First-principles data

Calculations on SnGe3 (R3m) (-1% uniaxial strain along [0001]) with DFT-PBE yield a DOS near EF (about ±0.2 eV) of 0.080 states/eV per atom, a strain energy of 0.869 meV per atom and a longitudinal stress in uniaxial tension (+) or compression (−) of -0.999 GPa. Calculations on MgCdHg3Se5 (Imm2) with PET-OMat-S (machine-learned potential) yield a softest optical mode frequency at q = 0 (negative if unstable) of 22.71 cm^-1. With PET-OMat-S+D3(BJ) (machine-learned potential), we obtain for rhombohedral LaAlO3 (#167) (+3% isotropic strain within the (0001) plane) (remark: without LO-TO splitting) a highest-frequency Γ mode without LO–TO splitting of 693 cm^-1. Calculations on RuCoNiSi6 (#156) (pressurized to 1.5 GPa) with MACE-MPA-0 (machine-learned potential) yield a mean atomic volume of 13.7 Å³/atom. In experiments on KBSi2O6 (P212121), the volume is 12.23 Å³/atom (diffraction). With DFT-PBEsol, we obtain for lisitsynite (KBSi2O6) a mean atomic volume of 12.3 Å³/atom. Calculations on In3Au (#225) with DFT-PBE yield a softest optical mode frequency at q = 0 (negative if unstable) of 43.19 cm^-1. Calculations on B2NAs (Amm2) with DFT (LDA) (remark: doubtful: it includes the strain energy of another functional's geometry) yield an E_f of -0.03 eV/atom. Calculations on ScMn2Co5B2 (#127) with DFT-PBE yield an E_f of -0.19 eV/atom.